Calculated properties

Experimentally, SiC (F-43m) has a band gap of 2.2 eV (3C, bulk). HSE06 predicts that 3C-SiC has a calculated band gap of 2.32 eV.

HSE06@PBE gives Ge3Si3N8 [#6] (-0.5% strain applied along the [100] axis) a calculated band gap of 4.61 eV.

rev-vdW-DF2 gives WSeTe [#187] a calculated band gap of 0.65 eV.

HSE06@PBE predicts that AlBN2 [#160] (+1% strain applied along the [0001] axis) has a calculated band gap of 4.39 eV.

HSE06@PBE gives YAlSe3 [#74] a calculated band gap of 1.39 eV.

GW (G0W0@PBEsol) predicts that Ga3PAs2 [#156] ((0001)-plane biaxial strain: +1%) has a calculated band gap of 1.04 eV.

LDA predicts that CuGe2SnO5 [#156] (uniaxial ε_[1-100] = +1.5%, ε_⊥ = 0) has a calculated band gap of 0.00 eV.

In experiments on BP (F-43m), the band gap is 2.2 eV (powder, optical spectroscopy). HSE06 predicts that BP [#194] has a calculated band gap of 0.40 eV.